{"formula": "Ca₂CO₄", "sg": "Pnma, No. 62", "xc": "r2SCAN+D3(BJ)", "volume per atom [Å³/atom]": 12}
{"formula": "SrZn5", "sg": "P6/mmm", "xc": "DFT-HSE06", "volume per atom [Å³/atom]": 19, "experiment": "SrZn5 (Pnma): volume = 19.59 Å³/atom (diffraction)"}
{"formula": "CdPd₂Cu", "sg": "Fm-3m, No. 225", "xc": "r2SCAN+rVV10", "volume per atom [Å³/atom]": 15}
{"formula": "FeGeF6", "sg": "R-3", "xc": "DFT-PBEsol", "volume per atom [Å³/atom]": 12}